Calculated properties

When Mg3Zn5Pt4O16 [Cm, #8] is calculated with r²SCAN, the bulk modulus is 165 GPa. When Ba18Y11BiMo6O54 [C2/m] is calculated with HSE06, the computed band gap with spin-orbit coupling is 0.72 eV. We ran HSE06 on CuSi2N3 [Cmc2_1, #36] and found that its computed least direct gap is 3.82 eV. When SnV2O7 [Pa-3, #205] is calculated with r2SCAN+U, the volume is 16.9 Å³/atom. When an interstitial H atom in Mn3Fe2GeSi2 [Cmcm, #63] is calculated with r²SCAN, the binding energy of one added H atom is -0.05 eV, the volume that one added H atom takes up is 0.2 Å³, the change of the cell's net moment with one H atom added is -0.38 μB and the net moment lost on adding one H atom is 0.38 μB. When LiBeAl3Si33C36 [Cm, #8] is calculated with r2SCANh, the formation energy is -0.26 eV/atom. We ran r²SCAN on CsLaRu4As4 [P4mm, #99] and found that its computed band gap is 0.00 eV. We ran r2SCAN+rVV10 on GeSe2 [P21/c] and found that its formation energy is -0.29 eV/atom. As measured, GeSe2 (phase not stated) has a formation enthalpy of -90 kJ/mol, or -0.311 eV/atom (298 K). When AlPa2TaN6 [P2_1/c, #14] is calculated with HSE06, the computed band gap is 1.69 eV. When CuTi2O5 [C2/m, #12] is calculated with r2SCAN+U, the computed least direct gap is 1.14 eV. We ran r²SCAN on interstitial He in Sc2Hf7N10 [P-1] (remark: in a cell of 19 atoms) and found that its binding energy of one added He atom is -0.71 eV and its volume that one added He atom takes up is 1.6 Å³. When interstitial H in WAlB [Cmcm] is calculated with r²SCAN, the binding energy of one added H atom is -1.30 eV, the volume that one added H atom takes up is 2.2 Å³ and the change of the cell's net moment with one H atom added is 0.00 μB. When LiCaCuSi [Pmmn, #59] is calculated with r²SCAN, the density is 3.17 g/cm³, the energy above competing phases is 48 meV/atom, the cohesive energy is 3.39 eV/atom and the states at Fermi level is 0.17 per eV per atom. When Hf5Tl2Te2 [I4/mmm] is calculated with r2SCAN+rVV10, the mean surface energy of the equilibrium shape is 0.74 J/m², the share of the equilibrium shape on its main form of face is 61 %, the flatness of the equilibrium shape is 3.1, the elongation of the equilibrium shape is 1, the sphericity of the equilibrium shape is 0.74 and the formation energy of a 5 nm particle is -0.158 eV per atom. When the (10-12) surface of Mn2TiN3 [P-3m1] (slab: large) is calculated with RPBE, the adsorption energy of H by RPBE is -0.22 eV. When bismuth telluride (Bi2Te3) [P-31c, #163] is calculated with r2SCAN+D4, the exfoliation energy is 11.1 meV/Å². When sodium yttrium sulfide (NaYS2) [R-3m, #166] is calculated with r2SCAN+rVV10, the volume is 22.3 Å³/atom. In experiments on it, the volume is 22.49 Å³/atom (302 K, diffraction). When Zr4TaC5 [I4/m, #87] is calculated with r²SCAN, the computed band gap is 0.00 eV. We ran r2SCAN+rVV10 on MgCoSc2SbI4 [P3m1, #156] and found that its magnetic moment is 0.00 μB/atom. We ran r²SCAN on ScPtP [P6_3mc, #186] and found that its volume is 16.9 Å³/atom. We ran r2SCAN+rVV10 on RbNbSeS(0001) [P6_3mc, #186] (remark: may be polar) and found that its surface energy is 0.55 J/m2. We ran r²SCAN on Mg11PdZr6O24 [Cm, #8] and found that its formation energy is -3.07 eV/atom. When InGa14SnO24 [P1, #1] is calculated with r2SCANh, the magnetic moment is 0.00 μB/atom. We ran r²SCAN on Cu3GaAl8O15 [P1, #1] and found that its volume is 9.7 Å³/atom. We ran r²SCAN on Ca2MnN3 [C2/c, #15] and found that its magnetic moment is 0.00 μB/atom. We ran r2SCAN+rVV10 on actinium iodide (AcI3) [P-6, #174] and found that its formation energy is -1.81 eV/atom. When Hf5Tl2B8 [R-3m, #166] is calculated with r²SCAN, the bulk modulus is 167 GPa. When CaIn2O4 [Fd-3m] is calculated with HSE06, the computed band gap is 3.58 eV. Experimentally, CaIn2O4 (orthorhombic, Pnma) has a band gap of 3.88 eV (powder, diffuse reflectance). We ran r2SCAN+rVV10 on BaPt(10-10) [P6_3/mmc, #194] and found that its surface energy is 0.74 J/m2. We ran r²SCAN on ThHf2ZrN4(01-18) [R-3m, #166] and found that its work function is 2.22 eV. When Ba3Sc2O5I2 [I4/mmm, #139] is calculated with r²SCAN, the density is 5.28 g/cm³, the energy above competing phases is 16 meV/atom and the cohesive energy is 5.69 eV/atom. When Ca3NiP2 [Pnma, #62] is calculated with r2SCAN+rVV10, the volume is 21.2 Å³/atom.